| compound | space group | system | theory | remark | result | observed |
|---|---|---|---|---|---|---|
| (100) Ge2 Si1 surface | C2/m | 5.9 Å film, hydrogen-capped | PBE | doubtful: it includes the strain energy of another functional's geometry | surface formation energy with respect to the bulk and H2 molecules 0.257 J/m² | - |
| α-quartz SiO2 | P3221 | - | PBEsol | - | V/N 13 A^3/atom | volume = 12.56 Å³/atom (298 K, diffraction) |
| Al2B2As3Sb | Cm | - | PBEsol | - | length of lattice vector a 12.52 Å; b-axis length 3.666 Å; unit-cell edge length c 6.732 Å; mass per unit volume 4.600 g/cm³; average nearest-neighbor distance 2.206 Å; cell angle beta (conventional cell) 99.60 degrees | - |
| Hf1 Se2 Te2 Zr1 | P2/m | atomically thin sheet, 2 layers | r²SCAN | - | density of states within about 0.2 eV of the Fermi energy 0.147 states/eV per atom | - |
| YScInN3 | P3m1 | Ga substituting for In, 1 in 4 | PBEsol | - | energy of substitution -0.1 eV | - |
| AlGa3O6 (aluminum gallium oxide) | Cm | - | PBEsol | - | maximum zone-centre vibrational frequency of the computational cell 753.5 cm⁻¹; ΔE_mix vs. C2/m Ga2O3 and C2/m Al2O3 -3.468 meV/atom | - |
| TaNb3O8 | Cmmm | (010) surface, 3.5 Å film | RPBE | - | E_vac − EF 5.2 eV | - |
| intermetallic RuRhAl2 | - | (110) surface slab, about 10 Å thick | r²SCAN | - | E_vac − EF 4.8 eV | - |
| Na2Li4MnCl8 (sodium lithium manganese chloride) | I4/mmm | - | RPBE | - | net magnetic moment μ 0.3 μ_B/atom | - |
| 4H diamond (C) | P63/mmc | (0001) surface, 12.4 Å film, hydrogen-capped | PBEsol | - | EA 0.8 eV | - |
| CaPd2Si2 (calcium palladium silicide) | I4/mmm | (100) surface plane, 6.2 Å film | PBEsol | - | E_vac − EF 4.0 eV | - |
| Ta2WMoN4 (tantalum tungsten molybdenum nitride) | P-6m2 | neutral tantalum-on-tungsten antisite defect, 32-atom cell, from the pure elements | PBE | - | defect formation enthalpy ΔHf -2.0 eV | - |
| CdSeO4 | Pmn21 | - | LDA | - | formation energy per atom -0.9 eV/atom | CdSeO4 (phase not stated): formation enthalpy = -633 kJ/mol (single crystal, 298 K) |
| C4 Si3 Ti1 | Pmm2 | - | PBE0 | - | calculated width of the largest electronic gap close to EF 2.884 eV; calculated E_gap (HOMO-LUMO) 2.884 eV | - |
| intermetallic PtZn2 | Fm-3m | copper dopant on a platinum site, 1 in 8 | PBE | - | density of states within about 0.4 eV of the Fermi energy 0.328 states/eV per atom | - |
| MgZnSe2 (magnesium zinc selenide) | R3m | (11-20) surface plane, 12.4 Å film | PBE | - | calculated minimum direct band gap 2.044 eV | - |
| CoNi3Al4 | R-3m | - | PBEsol | - | density of states within about 0.4 eV of the Fermi energy 0.518 states/eV per atom | - |
| Ga3PAsSb | Imm2 | neutral As vacancy, 30-atom cell | LDA | - | calculated E_gap (HOMO-LUMO) 0.000 eV | - |
| intermetallic TiCuAl4 | P4/nmm | - | PET-OMAD-S (machine-learned potential) | - | lowest optical-branch frequency at the BZ center (negative for an imaginary mode) 89.79 cm⁻¹ | - |
| AlSb | F-43m | (110) surface, 8.8 Å film | LAK | - | valence band maximum below the vacuum level 5.1 eV | ionisation energy = 5.22 eV (single crystal, (110) face, 2e+17 carriers per cm³, 300 K, p-type, photoemission threshold) |
| GeSiO4 | P21 | (001) surface, 21.4 Å film | HSE06@PBE | - | calculated band gap 4.5 eV | - |
| CaCrO4 | I41/amd | - | PBE | - | calculated band gap 2.3 eV | - |
| Cs2 F6 Si1 | Fm-3m | germanium dopant on a silicon site, 1 in 4 | PBEsol | - | energy of substitution 3.6 eV | - |
| C2 Ge5 Si1 | P3m1 | neutral germanium vacancy (next to 3 Ge and 1 Si), 32-atom cell | PBEsol | - | density of states within about 0.4 eV of the Fermi energy 0.157 states/eV per atom | - |